First-principles data

Within PBE, the (11-20) surface of InAlN2 in P3m1 (8.3 Å film) (remark: doubtful: it includes the strain energy of another functional's geometry) is found to have an E$_{surf}$ of 1.4 J/m2.
bismuthinite (bismuth(III) sulfide) in Pnma was studied in PBEsol, where its E$_{form}$ equals -0.4 eV atom⁻¹. In the lab, it shows a formation enthalpy of -143.1 kJ/mol (298 K, tabulated standard enthalpy of formation).
Au (gold) in Fm$\bar{3}$m was studied in WC, where its DOS within ~0.2 eV of E$_F$ equals 0.283 states/eV per atom and its average electron speed at the Fermi level equals 13.40 10⁵ m/s.
TiCuO$_2$ in R$\bar{3}$m was studied in PBE, where its DOS within ~0.2 eV of E$_F$ equals 0.622 states/eV per atom and its average electron speed at the Fermi level equals 2.761 10⁵ m/s.